- Li2C5O5·2H2O in C2/c, no. 15: r2SCAN+rVV10 volume per atom 9.6 Å3/atom [measured: volume = 10.04 Å³/atom (293 K, diffraction)]
- Ra3EuNb2O9 in P-3m1, no. 164: r²SCAN volume per atom 15.7 Å3/atom
- La2PdAu3Sn2 in P3m1, no. 156: r²SCAN volume per atom 23.6 Å3/atom
- La5Ga4Al in P4/mmm, no. 123: r²SCAN volume per atom 27.0 Å3/atom
- AgInGa4Te8 in C2, no. 5: r2SCAN+rVV10 volume per atom 31.6 Å3/atom
- GdNi2 in Fd-3m: r²SCAN volume per atom 15.2 Å3/atom
- Li2CuIBr2 in Cmc21: r2SCAN+rVV10 volume per atom 25.6 Å3/atom
- ReClF3 in P-1, no. 2: r2SCAN+rVV10 volume per atom 17.0 Å3/atom
- Rb2InNpBr6 in P21/c: r2SCAN+rVV10 volume per atom 37.4 Å3/atom
- Cs3CrSe4 in Aem2, no. 39: r2SCAN+rVV10 volume per atom 37.4 Å3/atom
- BaCuFeF7 in Cc, no. 9: r2SCAN+U volume per atom 13.2 Å3/atom [measured: volume = 13.19 Å³/atom (diffraction)]
- Rb2TbNpO6 in Fm-3m, no. 225: r²SCAN volume per atom 16.0 Å3/atom
- K2LiPdF6 in I4/mmm, no. 139: r²SCAN volume per atom 13.3 Å3/atom
- MgCoAl5 in P4/mmm, no. 123: r²SCAN volume per atom 15.9 Å3/atom
- Zr3Mo in Imm2, no. 44: r²SCAN volume per atom 21.1 Å3/atom
- LaBi3Fe4O12 in Pm: r2SCAN+U volume per atom 12.1 Å3/atom
- Sc4IrGa12 in Im-3m, no. 229: r²SCAN volume per atom 16.9 Å3/atom
- Ag2ScCl5 in Cmcm: r2SCAN+rVV10 volume per atom 26.3 Å3/atom
- Ba3Al2As4 in C2/c: r2SCAN+rVV10 volume per atom 29.7 Å3/atom
- Cu2AuSn4 in R-3m, no. 166: r²SCAN volume per atom 21.2 Å3/atom
- Au4GaSn2Sb in P2/m, no. 10: r²SCAN volume per atom 22.1 Å3/atom
- ScRhSn in P-62m, no. 189: r²SCAN volume per atom 18.6 Å3/atom
- Cs2LaPuO6 in Fm-3m, no. 225: r²SCAN volume per atom 17.8 Å3/atom
- LiNdGe2 in Pnma, no. 62: r²SCAN volume per atom 20.7 Å3/atom [measured: volume = 20.35 Å³/atom (200 K, diffraction)]